Relaxed structures from a DFT study of B on O's site in ZrSiO4 (I41/amd)

They can include metastable forms and reference structures, such as a clean host or a free molecule. Learned potentials proposed many of the starting structures, and made any amorphous part.

A periodic cell (BO167Si42Zr42, charge +5), relaxed in r2SCAN:
252
Lattice="-13.2452 0 5.988 -6.6226 -13.2452 0 3.3113 3.3113 14.9701" pbc="T T T"
O -4.553 -8.287 0.324
Si -3.314 -4.983 0.768
O -6.983 -12.879 1.118
O -6.627 -10.399 1.124
O -9.54 -12.893 1.578
O -3.34 -6.195 1.84
O -3.256 -3.741 1.831
Si -6.673 -11.567 2.241
Si -6.618 -4.923 2.268
Zr -3.404 -1.77 2.381
O -1.24 -1.744 2.591
O -7.846 -8.284 2.672
O -5.418 -8.276 2.662
O -5.426 -1.632 2.684
O -11.937 -11.68 3.262
O -7.877 -11.557 3.307
O -7.844 -4.94 3.325
O -5.393 -4.938 3.328
Si -6.626 -8.284 3.751
Zr -9.918 -4.956 3.764
Zr -3.316 -5.022 3.784
Si -6.663 -1.658 3.755
Zr -9.926 -11.519 3.856
O -3.303 -0.435 4.133
O -9.951 -9.474 4.18
O -3.319 -7.088 4.163
O -9.927 -7.046 4.168
O -9.981 -2.857 4.17
O -3.347 -2.875 4.207
O -13.219 -9.573 4.788
O -6.609 -9.525 4.795
O -6.63 -7.064 4.816
O -6.636 -2.876 4.818
O -6.648 -0.442 4.823
O -0.058 -0.445 4.768
O -13.255 -7.157 4.862
Zr -6.613 -11.603 5.249
Si -9.934 -1.628 5.222
Zr -13.251 -11.629 5.264
Si -9.941 -8.251 5.257
Zr -13.246 -5.139 5.282
Zr -6.625 -4.97 5.255
Si -3.322 -1.627 5.265
O -15.358 -11.579 5.647
O -17.822 -11.657 5.684
O -11.146 -11.586 5.678
O -8.717 -11.578 5.681
O -11.17 -4.961 5.692
O -8.725 -4.953 5.666
O -4.531 -4.974 5.674
O -2.094 -4.964 5.672
O -11.223 -1.561 6.237
O -15.35 -8.308 6.319
O -11.161 -8.275 6.324
O -8.717 -8.276 6.312
O -4.54 -8.277 6.307
O -8.751 -1.671 6.327
O -4.541 -1.613 6.321
O -2.096 -1.631 6.319
Si -16.56 -11.608 6.735
Zr -6.632 -8.273 6.729
Si -9.937 -4.96 6.746
Si -3.311 -4.944 6.745
Zr -6.621 -1.673 6.746
Si -9.933 -11.582 6.769
Zr -13.251 -8.362 6.759
Zr -13.119 -1.942 6.799
O -6.615 -10.373 7.149
O 0.003 0.437 7.14
O -13.257 -10.416 7.163
O -13.253 -6.27 7.186
O -6.626 -6.183 7.162
O -13.257 -3.864 7.182
O -6.623 -3.748 7.161
O -6.64 0.412 7.167
O -16.587 -10.39 7.802
O -9.935 -10.362 7.826
O -9.928 -6.177 7.818
O -3.307 -6.16 7.821
O -9.972 -3.726 7.799
O -3.309 -3.723 7.814
O -9.926 0.411 7.792
O -3.308 0.442 7.825
Zr -16.556 -8.299 8.232
Zr -9.944 -8.273 8.238
Zr -3.32 -8.219 8.197
Si -6.622 -4.966 8.237
Si 0.001 1.654 8.22
Si -13.253 -11.624 8.252
Si -13.255 -5.088 8.284
Zr -9.881 -1.661 8.25
Zr -3.304 -1.639 8.262
O -7.848 -8.264 8.643
O -5.399 -8.256 8.638
O -12.057 -1.694 8.628
O -14.478 -8.316 8.668
O -12.038 -8.314 8.667
O -7.833 -1.663 8.67
O -5.397 -1.656 8.663
O -1.189 -1.633 8.668
O -18.668 -11.705 9.218
O -14.479 -11.61 9.315
O -12.034 -11.605 9.319
O -14.481 -5.017 9.324
O -12.029 -5.003 9.322
O -7.842 -4.954 9.31
O -5.404 -4.958 9.312
O -1.208 1.649 9.303
O 1.229 1.66 9.296
Zr -16.549 -11.609 9.719
Zr -9.943 -11.585 9.738
Si -13.257 -8.302 9.741
Si -6.623 -8.253 9.692
Zr -9.93 -4.983 9.728
Zr -3.309 -4.929 9.728
Si -13.29 -1.686 9.718
Si -6.606 -1.651 9.741
Si 0.031 -1.633 9.744
O -9.96 -7.062 10.147
O -9.933 -2.89 10.137
O -9.947 -0.456 10.128
O -16.583 -9.53 10.156
O -9.936 -9.504 10.163
O -3.338 -7.013 10.187
O -3.303 -2.851 10.173
O -3.306 -0.42 10.163
O -13.263 -9.512 10.82
O -6.617 -9.471 10.769
O -13.255 -7.073 10.807
O -6.616 -7.049 10.793
O -13.278 -2.891 10.792
O -6.616 -2.868 10.817
O -6.619 -0.437 10.818
O 0.054 -0.426 10.843
Si -16.569 -8.306 11.224
Si -9.971 -8.278 11.215
Si -3.322 -8.249 11.221
Zr -6.619 -4.935 11.217
Si -9.941 -1.672 11.198
Si -3.305 -1.628 11.244
Zr -6.624 1.653 11.244
Zr -0.011 1.669 11.189
Zr -13.241 -4.984 11.251
O -17.781 -11.648 11.644
O -2.077 1.635 11.65
O -15.348 -11.644 11.664
O -11.145 -4.976 11.652
O -8.697 -5.003 11.661
O -4.538 -4.903 11.66
O -2.087 -4.901 11.657
O -4.525 1.666 11.671
O 2.053 1.828 11.705
O -15.352 -8.28 12.298
O -11.169 -8.284 12.309
O -8.741 -8.247 12.282
O -11.165 -1.669 12.269
O -8.725 -1.669 12.277
O -4.524 -1.625 12.321
O -2.085 -1.62 12.319
O -4.497 -8.301 12.367
Zr -6.701 -8.259 12.606
Zr -13.268 -8.278 12.722
Si -9.926 -4.999 12.716
Si -3.312 -4.827 12.699
Zr -13.265 -1.657 12.726
Zr -6.612 -1.64 12.728
Si -9.943 1.609 12.731
Si -3.294 1.672 12.721
Zr -0.013 -1.665 12.758
O -6.757 -10.308 13.093
O -13.257 -10.363 13.162
O -13.241 -6.179 13.156
O -6.55 -6.233 13.201
O -6.631 -3.752 13.159
O -13.231 -3.734 13.159
O -6.626 0.441 13.158
O 0.152 0.469 13.203
O -16.57 -10.37 13.767
O -9.885 -10.358 13.802
O -9.933 -6.192 13.816
O -3.309 -6.073 13.777
O -9.924 -3.771 13.784
O -3.316 -3.675 13.825
O -3.272 0.474 13.823
O -9.943 0.425 13.879
Zr -3.203 -7.983 14.108
Zr -9.939 -1.722 14.103
Zr -9.987 -8.269 14.215
Si -13.238 -4.957 14.23
Si -6.61 -4.967 14.229
Zr -3.321 -1.602 14.238
Si -6.627 1.662 14.226
Si 0.035 1.748 14.156
O -14.484 -8.257 14.65
O -12.035 -8.27 14.65
O -7.837 -8.246 14.619
O -11.981 -1.592 14.664
O -7.888 -1.599 14.657
O -5.425 -1.619 14.66
O -1.217 -1.627 14.664
O -5.331 -8.52 14.757
O 1.493 2.188 14.988
O -14.455 -4.957 15.306
O -7.835 -4.969 15.301
O -5.393 -4.98 15.311
O -12.011 -4.947 15.299
O -7.853 1.668 15.303
O -5.4 1.664 15.296
O -1.03 1.664 15.366
B -5.067 -9.737 15.622
Zr -9.935 1.823 15.644
Si -13.26 -8.257 15.713
Si -6.701 -8.18 15.706
Zr -9.935 -4.969 15.723
Si -6.656 -1.622 15.722
Zr -3.323 1.674 15.702
Zr -3.308 -4.87 15.764
O -9.901 -9.492 16.121
O -16.57 -9.434 16.105
O -9.934 -2.721 16.072
O -9.905 -7.052 16.156
O -3.318 -2.831 16.164
O -3.292 -0.396 16.158
O -13.245 -9.476 16.789
O -6.644 -7.073 16.826
O -13.233 -7.045 16.796
O -13.228 -2.857 16.802
O -6.628 -2.856 16.784
O -6.684 -0.418 16.816
O -9.94 -0.151 16.876
Si -9.891 -8.287 17.212
Zr -13.245 -4.944 17.215
Zr -6.628 -4.906 17.224
Zr -6.629 1.681 17.216
Si -9.935 -1.743 17.332
O -11.145 -4.96 17.637
O -8.719 -4.943 17.633
O -4.541 1.661 17.626
O -8.699 1.828 17.706
Si -9.947 0.96 18.223
O -15.336 -8.259 18.291
O -11.105 -8.291 18.287
O -11.158 -1.834 18.382
O -8.708 -1.837 18.374
Zr -13.178 -8.27 18.678
Si -9.932 -5.025 18.713
O -13.276 -6.199 19.143
O -6.57 2.905 19.133
O -13.255 -3.749 19.153
O -9.941 0.408 19.736
Si -13.257 -4.977 20.216
O -12.015 -1.67 20.678

A periodic cell (BO167Si42Zr42, charge +4, atomic moments summing to 0.5 μB), relaxed in r2SCAN:
252
Lattice="-13.2452 0 5.988 -6.6226 -13.2452 0 3.3113 3.3113 14.9701" pbc="T T T"
O -4.55 -8.31 0.323
Si -3.313 -5.096 0.711
O -6.685 -10.478 1.167
O -3.327 -6.262 1.824
O -3.311 -3.866 1.792
O -9.657 -12.939 1.883
Zr -3.497 -1.926 2.116
Si -6.548 -11.659 2.225
Si -6.622 -4.955 2.246
O -7.862 -8.295 2.666
O -5.43 -8.323 2.665
O -5.416 -1.617 2.68
O -1.274 -1.214 2.727
B -2.035 0.003 2.984
O -7.921 -12.008 3.194
O -12.038 -11.624 3.32
O -7.837 -4.952 3.322
O -5.394 -4.955 3.311
O -5.456 -11.571 3.38
Si -6.644 -8.297 3.747
Zr -9.934 -4.912 3.74
Si -6.664 -1.644 3.744
Zr -3.318 -5.046 3.773
Zr -10.116 -11.312 3.881
O -3.278 -2.806 4.088
O -3.004 -0.312 4.095
O -9.946 -9.373 4.199
O -3.335 -7.086 4.173
O -9.936 -6.982 4.164
O -9.93 -2.846 4.17
O -13.229 -9.518 4.812
O -6.701 -9.546 4.79
O -13.251 -7.08 4.812
O -6.622 -7.076 4.814
O -6.621 -2.863 4.806
O -6.656 -0.415 4.799
O 0.067 -0.395 4.868
Zr -13.247 -5.021 5.209
Zr -6.634 -4.967 5.238
Si -9.915 -1.631 5.24
Si -3.222 -1.62 5.197
Zr -13.332 -11.586 5.277
Si -9.939 -8.143 5.282
Zr -6.564 -11.564 5.372
O -8.737 -11.497 5.632
O -4.53 -4.949 5.642
O -2.104 -4.948 5.645
O -17.853 -11.639 5.696
O -15.394 -11.591 5.67
O -11.177 -11.535 5.699
O -11.173 -4.931 5.68
O -8.726 -4.939 5.669
O -4.492 -1.516 6.183
O -15.349 -8.312 6.311
O -4.554 -8.301 6.308
O -11.166 -8.22 6.326
O -8.716 -8.213 6.331
O -11.151 -1.643 6.304
O -8.706 -1.634 6.323
O -2.042 -1.638 6.285
Si -16.609 -11.612 6.743
Zr -13.258 -8.283 6.748
Si -9.944 -4.944 6.744
Si -3.318 -4.945 6.73
Zr -13.194 -1.781 6.665
Zr -6.599 -1.649 6.715
Si -9.921 -11.545 6.762
Zr -6.631 -8.244 6.765
O -13.249 -6.182 7.147
O -6.61 -3.73 7.147
O -13.278 -10.372 7.163
O -6.611 -10.36 7.191
O -6.626 -6.165 7.152
O -13.317 -3.731 7.202
O -6.641 0.445 7.151
O -0.008 0.459 7.198
O -16.603 -10.401 7.82
O -9.93 -10.333 7.826
O -9.942 -6.161 7.822
O -3.32 -6.164 7.796
O -9.954 -3.719 7.811
O -3.328 -3.705 7.776
O -9.987 0.422 7.822
O -3.276 0.461 7.794
Si -13.248 -11.59 8.239
Zr -16.565 -8.328 8.237
Zr -3.315 -8.266 8.223
Si -13.261 -4.995 8.245
Si -6.624 -4.945 8.23
Zr -3.293 -1.627 8.225
Si -6.622 -11.572 8.282
Zr -9.939 -8.249 8.268
Zr -9.89 -1.659 8.25
O -12.105 -1.607 8.585
O -5.39 -1.64 8.61
O -14.477 -8.286 8.661
O -12.037 -8.276 8.661
O -7.842 -8.266 8.668
O -5.41 -8.261 8.665
O -1.209 -1.652 8.654
O -7.827 -1.646 8.651
O -14.473 -11.599 9.305
O -12.024 -11.583 9.297
O -14.491 -4.994 9.299
O -12.038 -4.963 9.305
O -5.406 -4.956 9.302
O -7.848 -4.945 9.299
O -1.224 1.679 9.335
O 1.222 1.666 9.34
Zr -16.526 -11.598 9.748
Zr -9.935 -11.565 9.748
Si -13.255 -8.283 9.735
Si -6.625 -8.269 9.745
Zr -9.932 -4.963 9.74
Zr -3.317 -4.944 9.717
Si 0.006 -1.652 9.737
Si -6.594 -1.649 9.716
Si -13.187 -1.582 9.775
O -3.316 -7.036 10.135
O -9.957 -2.861 10.142
O -3.313 -2.853 10.134
O -3.31 -0.419 10.139
O -16.569 -9.52 10.16
O -9.924 -9.482 10.179
O -9.928 -7.048 10.176
O -9.964 -0.438 10.155
O -13.307 -2.857 10.725
O -13.25 -9.499 10.808
O -6.625 -9.487 10.828
O -13.257 -7.057 10.803
O -6.632 -7.054 10.822
O -6.603 -2.868 10.788
O -6.6 -0.43 10.788
O 0.006 -0.433 10.804
Si -16.57 -8.304 11.238
Si -3.326 -8.257 11.188
Zr -13.244 -4.981 11.223
Zr -6.624 -4.96 11.222
Si -9.933 -1.657 11.234
Si -3.312 -1.639 11.215
Zr -6.612 1.656 11.235
Zr -0.002 1.653 11.241
Si -9.929 -8.267 11.254
O -15.335 -11.6 11.649
O -4.537 -4.951 11.648
O -2.096 -4.946 11.646
O -4.529 1.671 11.65
O -17.762 -11.581 11.679
O -11.156 -4.956 11.655
O -8.714 -4.958 11.652
O -2.086 1.668 11.672
O 2.089 1.698 11.695
O -15.349 -8.281 12.301
O -11.149 -8.267 12.321
O -8.711 -8.274 12.345
O -4.533 -8.258 12.287
O -11.157 -1.668 12.301
O -8.71 -1.655 12.293
O -4.527 -1.648 12.293
O -2.094 -1.643 12.291
Zr -13.249 -8.279 12.725
Zr -6.638 -8.291 12.727
Si -9.932 -4.964 12.728
Si -3.317 -4.924 12.71
Zr -6.617 -1.656 12.712
Zr -0.005 -1.68 12.705
Si -9.909 1.657 12.747
Si -3.316 1.669 12.726
Zr -13.215 -1.663 12.767
O -13.253 -6.179 13.138
O -6.621 -3.759 13.147
O -13.244 -3.743 13.124
O -6.636 0.436 13.144
O 0.012 0.409 13.147
O -13.26 -10.369 13.151
O -6.597 -10.38 13.179
O -6.62 -6.221 13.184
O -16.547 -10.367 13.809
O -9.944 -10.366 13.814
O -9.918 -6.185 13.806
O -3.318 -6.149 13.794
O -9.93 -3.746 13.803
O -3.319 -3.73 13.809
O -9.932 0.435 13.809
O -3.335 0.449 13.798
Zr -3.31 -8.182 14.096
Zr -9.936 -8.271 14.243
Si -13.249 -4.96 14.212
Si -6.623 -4.975 14.22
Zr -9.918 -1.655 14.229
Zr -3.318 -1.639 14.203
Si 0.017 1.622 14.207
Si -6.654 1.655 14.215
O -14.466 -8.269 14.638
O -1.225 -1.707 14.634
O -7.837 -1.646 14.64
O -5.395 -1.637 14.644
O -12.019 -8.275 14.651
O -5.328 -8.341 14.697
O -12.02 -1.656 14.65
O -7.795 -8.391 14.755
O -12.03 -4.962 15.286
O -7.831 -4.969 15.311
O -5.404 -4.98 15.303
O -14.471 -4.947 15.282
O -1.235 1.604 15.27
O 1.21 1.57 15.329
O -7.857 1.657 15.307
O -5.431 1.658 15.289
Si -13.249 -8.271 15.709
Zr -9.945 -4.958 15.712
Zr -3.315 -4.925 15.73
Si -6.619 -1.625 15.708
Zr -9.939 1.665 15.732
Zr -3.393 1.659 15.685
Si -6.54 -8.313 15.76
O -16.567 -9.485 16.131
O -9.922 -2.872 16.145
O -3.29 -0.422 16.145
O -9.953 -9.511 16.163
O -9.923 -7.063 16.153
O -3.318 -2.872 16.151
O -9.928 -0.421 16.159
O -13.248 -9.487 16.79
O -13.25 -7.056 16.787
O -13.242 -2.874 16.794
O -6.612 -2.849 16.781
O -6.629 -0.415 16.793
O -6.593 -7.125 16.865
Si -9.967 -8.281 17.216
Zr -13.254 -4.967 17.205
Zr -6.633 -4.886 17.184
Si -9.93 -1.651 17.214
Zr -6.647 1.674 17.214
O -11.154 -4.984 17.636
O -8.704 -4.98 17.646
O -4.548 1.654 17.626
O -8.718 1.72 17.68
O -15.355 -8.26 18.264
O -11.167 -8.263 18.303
O -11.146 -1.662 18.293
O -8.713 -1.659 18.295
Zr -13.256 -8.274 18.686
Si -9.937 -4.987 18.706
Si -9.938 1.7 18.742
O -13.275 -6.212 19.139
O -13.248 -3.77 19.136
O -6.618 2.899 19.143
O -9.911 0.443 19.791
O -9.949 2.886 19.9
Si -13.259 -4.991 20.208
O -12.018 -1.715 20.625

A periodic cell (BO63Si16Zr16, charge -2, atomic moments summing to 0.7 μB), relaxed in r2SCAN with forces of up to 0.23 eV/Å left:
96
Lattice="6.6226 -6.6226 5.988 6.6226 6.6226 5.988 -6.6226 -6.6226 5.988" pbc="T T T"
O 1.175 -1.559 2.617
O -1.269 -1.743 2.725
Si -0.008 -1.656 3.726
Zr 3.268 1.651 3.72
O 3.159 -2.799 4.073
O 3.323 -0.41 4.176
O 0.078 -2.882 4.803
O -0.021 -0.442 4.807
Si 3.313 -1.66 5.216
Zr 0.16 -4.981 5.286
O 4.527 -4.455 5.411
O 2.284 -5.128 5.714
O -4.514 -5.007 5.66
O -2.043 -4.98 5.681
O 2.098 1.641 5.665
O 4.528 1.651 5.656
O 2.117 -1.678 6.311
O 4.551 -1.68 6.269
Si -3.287 -4.97 6.722
Zr 0.027 -1.67 6.708
Zr 6.65 -1.658 6.734
Si 3.32 1.616 6.741
Zr 6.576 5.028 6.674
Si 3.782 -5.134 6.768
B 5.69 -6.108 7.069
O 0.025 -6.2 7.194
O 0.057 -3.766 7.152
O 6.759 -3.65 7.22
O 6.636 0.431 7.182
O 6.618 2.862 7.175
O -3.305 -6.184 7.806
O 3.476 -3.835 7.822
O -3.308 -3.747 7.793
O 3.355 0.375 7.785
O 3.29 2.815 7.833
O 3.169 -6.249 7.92
Zr -3.352 -8.272 8.214
Zr 3.303 -8.307 8.249
Zr 3.351 -1.754 8.209
Si 0.012 -4.968 8.25
Si 6.49 -4.899 8.261
Si 6.63 1.656 8.252
O -1.183 -1.682 8.63
O 1.258 -1.725 8.617
O -1.237 -8.288 8.673
O 1.205 -8.299 8.653
O 5.431 -1.66 8.671
O 7.879 -1.584 8.699
O -1.236 -4.957 9.287
O 7.799 -4.987 9.301
O 1.202 -4.929 9.345
O 5.425 1.643 9.33
O 7.859 1.65 9.33
O 5.401 -4.723 9.502
Si -0.003 -8.27 9.732
Zr 3.303 -4.996 9.743
Si 0.045 -1.689 9.692
Si 6.648 -1.634 9.747
Zr 3.346 1.62 9.735
Zr 9.957 1.692 9.769
O 9.882 -2.89 10.123
O 3.341 -0.465 10.134
O 3.284 -9.529 10.18
O 3.329 -7.082 10.202
O 3.281 -2.896 10.167
O 10.054 -0.459 10.192
O 0.101 -0.45 10.72
O 0.062 -9.47 10.808
O 0.004 -7.035 10.786
O -0.008 -2.889 10.776
O 6.679 -2.836 10.838
O 6.62 -0.418 10.824
Zr -0.036 -11.594 11.192
Si 3.324 -8.31 11.246
Zr 6.618 -4.952 11.233
Si 3.312 -1.665 11.22
Si 9.924 -1.701 11.231
Zr -0.008 -4.951 11.252
O 2.086 -4.987 11.675
O 4.534 -5.01 11.718
O 2.117 -8.266 12.326
O 4.557 -8.326 12.3
O 11.104 -1.889 12.309
O 4.535 -1.672 12.292
O 8.695 -1.66 12.289
O 2.096 -1.625 12.289
Zr 6.626 -1.66 12.735
Si 3.3 -4.989 12.753
O 6.672 -6.218 13.135
O 6.641 -3.761 13.148
O 3.304 -6.208 13.82
O 3.291 -3.746 13.791
Zr 3.332 -8.279 14.234
Si 6.667 -4.997 14.202
O 5.43 -5.013 15.235
O 7.889 -5.003 15.257

A periodic cell (BO167Si42Zr42, charge +5), relaxed in r2SCAN:
252
Lattice="-13.2452 0 5.988 -6.6226 -13.2452 0 3.3113 3.3113 14.9701" pbc="T T T"
O -4.542 -8.301 0.298
Si -3.308 -5.082 0.705
O -6.692 -10.434 1.244
O -3.317 -6.255 1.812
O -3.313 -3.858 1.795
O -9.615 -12.913 1.872
Zr -3.48 -1.907 2.121
Si -6.616 -4.942 2.229
O -5.428 -8.227 2.598
O -7.883 -8.094 2.57
Si -6.643 -10.955 2.736
O -5.4 -1.601 2.681
O -1.208 -1.151 2.689
B -1.986 0.046 2.954
O -7.936 -11.952 3.236
O -12.032 -11.62 3.312
O -7.824 -4.984 3.318
O -5.401 -4.989 3.312
Si -6.674 -8.242 3.619
Zr -9.936 -4.913 3.732
Si -6.653 -1.637 3.735
Zr -3.311 -5.053 3.759
Zr -10.117 -11.314 3.888
O -6.816 -9.872 4.043
O -3.253 -2.807 4.082
O -2.971 -0.318 4.071
O -9.9 -9.37 4.182
O -3.352 -7.096 4.169
O -9.926 -6.978 4.172
O -9.915 -2.848 4.161
O -13.221 -9.521 4.804
O -13.248 -7.086 4.802
O -6.61 -2.87 4.789
O -6.651 -0.415 4.799
O -6.63 -7.269 4.879
O 0.07 -0.456 4.902
Zr -13.243 -5.033 5.195
Zr -6.632 -4.947 5.218
Si -9.9 -1.633 5.232
Si -3.204 -1.615 5.187
Zr -13.338 -11.585 5.274
Si -9.909 -8.152 5.28
Zr -6.557 -11.719 5.415
O -4.539 -4.963 5.633
O -2.108 -4.956 5.633
O -17.876 -11.655 5.716
O -15.406 -11.571 5.662
O -11.171 -11.529 5.698
O -8.722 -11.504 5.651
O -8.708 -4.95 5.661
O -11.166 -4.931 5.67
O -4.48 -1.51 6.167
O -15.341 -8.319 6.301
O -8.675 -8.268 6.326
O -4.589 -8.345 6.308
O -11.14 -8.231 6.322
O -11.139 -1.652 6.294
O -8.69 -1.647 6.311
O -2.031 -1.636 6.287
Si -16.618 -11.618 6.744
Zr -13.246 -8.294 6.731
Si -9.935 -4.953 6.733
Si -3.321 -4.951 6.719
Zr -13.172 -1.841 6.655
Zr -6.59 -1.631 6.707
Si -9.92 -11.543 6.768
Zr -6.624 -8.168 6.888
O -6.616 -10.343 7.106
O -13.238 -6.205 7.132
O -6.602 -3.713 7.125
O -6.639 0.451 7.146
O -13.275 -10.372 7.156
O -6.621 -6.129 7.154
O -13.317 -3.763 7.195
O 0.004 0.457 7.226
O -16.635 -10.405 7.821
O -9.934 -10.331 7.831
O -9.922 -6.176 7.804
O -3.332 -6.173 7.783
O -9.945 -3.732 7.801
O -3.328 -3.709 7.762
O -9.925 0.407 7.807
O -3.273 0.461 7.795
Si -13.247 -11.586 8.237
Zr -16.55 -8.322 8.216
Zr -3.292 -8.269 8.225
Si -13.255 -5.028 8.237
Si -6.621 -4.902 8.232
Zr -9.873 -1.667 8.237
Zr -3.288 -1.627 8.22
Si -6.62 -11.522 8.265
Zr -9.953 -8.254 8.273
O -1.203 -1.66 8.649
O -12.079 -1.638 8.571
O -7.814 -1.649 8.643
O -5.381 -1.631 8.601
O -14.479 -8.295 8.655
O -12.038 -8.282 8.654
O -7.835 -8.248 8.702
O -5.407 -8.242 8.699
O -18.675 -11.799 9.308
O -14.472 -11.59 9.301
O -12.021 -11.579 9.294
O -14.487 -5.026 9.287
O -12.033 -4.986 9.293
O -7.845 -4.927 9.293
O -5.403 -4.937 9.294
O -1.219 1.732 9.314
O 1.225 1.725 9.321
Zr -16.527 -11.622 9.73
Zr -9.936 -11.563 9.745
Si -13.257 -8.291 9.727
Zr -9.93 -4.964 9.73
Zr -3.316 -4.938 9.704
Si -6.584 -1.639 9.708
Si 0.011 -1.647 9.734
Si -6.621 -8.254 9.787
Si -13.165 -1.601 9.753
O -16.627 -9.529 10.145
O -3.308 -7.03 10.13
O -9.949 -2.869 10.136
O -3.309 -2.849 10.127
O -3.298 -0.414 10.13
O -9.923 -9.476 10.177
O -9.929 -7.047 10.172
O -9.956 -0.449 10.152
O -13.318 -2.883 10.691
O -13.252 -9.503 10.803
O -13.257 -7.066 10.795
O -6.627 -7.035 10.841
O -6.592 -2.858 10.781
O -6.597 -0.422 10.781
O 0.015 -0.416 10.786
O -6.62 -9.475 10.851
Si -16.6 -8.318 11.232
Si -3.319 -8.247 11.189
Zr -13.243 -4.998 11.209
Zr -6.63 -4.942 11.22
Si -9.928 -1.668 11.229
Si -3.305 -1.632 11.205
Zr -6.614 1.658 11.229
Zr 0.004 1.664 11.241
Si -9.928 -8.261 11.255
O -15.343 -11.596 11.638
O -11.161 -4.956 11.645
O -8.719 -4.955 11.643
O -4.539 -4.949 11.635
O -2.093 -4.941 11.629
O -4.525 1.68 11.646
O -17.776 -11.576 11.68
O -2.079 1.677 11.663
O 2.096 1.716 11.695
O -15.371 -8.291 12.29
O -11.15 -8.263 12.318
O -8.708 -8.266 12.345
O -4.524 -8.245 12.291
O -11.157 -1.678 12.292
O -8.708 -1.655 12.29
O -4.521 -1.63 12.283
O -2.087 -1.629 12.281
Zr -13.248 -8.283 12.713
Zr -6.634 -8.28 12.745
Si -9.937 -4.959 12.719
Si -3.314 -4.911 12.685
Zr 0.001 -1.674 12.701
Zr -6.613 -1.644 12.704
Si -9.908 1.662 12.743
Si -3.309 1.687 12.719
Zr -13.21 -1.714 12.782
O -13.266 -10.365 13.145
O -13.258 -6.19 13.128
O -13.247 -3.762 13.113
O -6.633 -3.746 13.13
O -6.636 0.444 13.138
O 0.018 0.419 13.139
O -6.583 -10.372 13.189
O -6.633 -6.21 13.176
O -16.543 -10.363 13.807
O -9.933 -10.35 13.806
O -9.921 -6.178 13.8
O -3.312 -6.129 13.784
O -9.936 -3.742 13.794
O -3.316 -3.709 13.774
O -9.942 0.439 13.802
O -3.325 0.468 13.794
Zr -3.299 -8.15 14.101
Zr -9.933 -8.26 14.241
Si -13.252 -4.977 14.204
Si -6.637 -4.961 14.204
Zr -9.911 -1.652 14.222
Zr -3.311 -1.607 14.187
Si 0.028 1.624 14.209
Si -6.651 1.661 14.212
O -14.461 -8.268 14.629
O -12.016 -8.274 14.642
O -12.016 -1.665 14.645
O -1.216 -1.687 14.622
O -7.836 -1.627 14.631
O -5.392 -1.626 14.634
O -5.299 -8.312 14.705
O -7.773 -8.372 14.758
O -12.033 -4.963 15.276
O -7.841 -4.954 15.3
O -5.412 -4.966 15.269
O -14.474 -4.949 15.269
O -1.222 1.616 15.274
O 1.223 1.556 15.334
O -7.855 1.661 15.305
O -5.427 1.67 15.283
Si -13.243 -8.267 15.703
Zr -9.953 -4.952 15.704
Zr -3.318 -4.86 15.655
Si -6.617 -1.609 15.697
Zr -9.932 1.672 15.732
Zr -3.385 1.68 15.682
Si -6.517 -8.287 15.761
O -16.556 -9.475 16.13
O -9.92 -7.054 16.147
O -9.919 -2.865 16.135
O -3.299 -2.824 16.096
O -9.947 -9.499 16.156
O -9.931 -0.412 16.155
O -3.284 -0.391 16.153
O -13.247 -9.481 16.787
O -13.249 -7.051 16.778
O -13.24 -2.866 16.791
O -6.633 -2.83 16.771
O -6.617 -0.404 16.788
O -6.568 -7.101 16.867
Si -9.961 -8.272 17.211
Zr -13.25 -4.962 17.196
Zr -6.656 -4.863 17.162
Si -9.928 -1.646 17.206
Zr -6.639 1.681 17.213
O -11.154 -4.984 17.627
O -8.705 -4.977 17.64
O -4.538 1.666 17.621
O -8.713 1.741 17.685
O -11.161 -8.259 18.299
O -15.353 -8.247 18.271
O -11.143 -1.661 18.286
O -8.711 -1.658 18.287
Zr -13.249 -8.272 18.68
Si -9.938 -4.99 18.697
Si -9.933 1.722 18.749
O -13.273 -6.209 19.125
O -13.236 -3.765 19.125
O -6.607 2.903 19.142
O -9.903 0.441 19.777
O -9.95 2.893 19.931
Si -13.247 -4.988 20.192
O -12.011 -1.707 20.62
